When rhombohedral BaRh2As (R-3m, no. 166) is calculated with r²SCAN, the average volume per atom is 22.2 Å^3/atom.

When GeCSi6 (Pm) is calculated with LDA, the average volume per atom is 17.0 Å^3/atom.

When tetragonal Pt3Pd (I4/mmm, no. 139) is calculated with vdW-DF-C09, the average volume per atom is 14.9 Å^3/atom.

Experiment gives unstrained MgCu2SiS4 (Pmn21) a volume of 18.83 Å³/atom (293 K, diffraction). When wurtzite-stannite MgCu2SiS4 ((010) plane strained biaxially by -1.2%) is calculated with r²SCAN, the average volume per atom is 18.4 Å^3/atom.